Simulation summary

Formula	Symmetry	System	Method	Remark	Result	measured
ordered Ba0.5Sr0.5Pt4B	P6/mmm	-	HSE06	-	density of states within about 0.4 eV of the Fermi level 0.345 states/eV per atom	-
baddeleyite-type TiO2	P21/c	(010) surface, 4.9 Å film	PBEsol	-	ionization energy 6.70 eV	TiO2 (phase not stated): ionisation energy = 7.3 eV
MgPtAs	F-43m	(110) surface, 6.4 Å film	vdW-DF3-opt2	doubtful	density of states within about 0.2 eV of the Fermi level 0.455 states/eV per atom	-
(110) CaCl2-type platinum dioxide surface	-	6.4 Å thick	TASK	-	calculated band gap 0.19 eV	PtO2 (P-3m1): band gap = 1.8 eV (nanostructure, quoted from Jin et al.)
Ni3Pt4CoSi8	Pm	Zn_Pt (site 1 of 4), substitution level 1/8	r2SCAN+rVV10	doubtful: it includes the strain energy of another functional's geometry	substitution energy 2.45 eV	-
Ca3Mg4Y2	P-3m1	-	PBEsol	-	density of states within about 0.2 eV of the Fermi level 1.019 states/eV per atom; shear modulus (Hill average) 16.49 GPa; Young's modulus (Hill average) 42.17 GPa; elastic constant C11 62.66 GPa; elastic constant C12 18.30 GPa; elastic constant C13 14.67 GPa	-
ordered Hf0.5Zr1.5MoSi2	Amm2	-	PBEsol	-	bulk modulus 178 GPa	-
IrCo2Al4	Cmmm	-	OFR2	-	volume 13.4 Å³/atom	-
Bi3Ca4Ba2F2	I4/mmm	neutral H_i, 33-atom host supercell, chemical potentials taken from the elemental phases	r2SCAN	-	formation energy -1.12 eV	-
europium(II) iodide	Pbca	neutral V_I (3-fold site), 24-atom host supercell	HISS	doubtful	calculated widest gap near the Fermi level 2.744 eV	-
SnTi2TaSe8	P3m1	Bi_Ti (site 2 of 2), Bi doping level: 16.7%	r2SCAN+D3(BJ)	-	lattice constant a 3.656 Å; lattice constant c 24.54 Å; mean distance from the doped site to its 6 nearest neighbours 2.836 Å; change in volume per atom 2.779 %	-
BiSc2Te	R-3m	-	PET-MAD-S 1.6 (machine-learned potential)	-	lowest optical phonon at the zone centre (negative if imaginary) 95.45 cm⁻¹	-
Sn4PtIr3La2	P-4m2	neutral V_Sn (site 2 of 3), 30-atom host supercell	r2SCAN	-	density of states within about 0.4 eV of the Fermi level 0.669 states/eV per atom	-
(100) RhRuSrP2 surface	I-4m2	5.9 Å thick	PET-MAD-S 1.6 (machine-learned potential)	-	surface energy 1.44 J/m2	-
Cu9NiPt2	Cmmm	neutral Ni_Cu (site 2 of 4), 24-atom host supercell, chemical potentials taken from the elemental phases	HSE06	doubtful: it includes the strain energy of another functional's geometry	formation energy 0.57 eV	-
GaIn5P4As2	P3m1	neutral As_i, 36-atom host supercell, chemical potentials taken from the elemental phases	PBEsol	-	formation energy 2.00 eV	-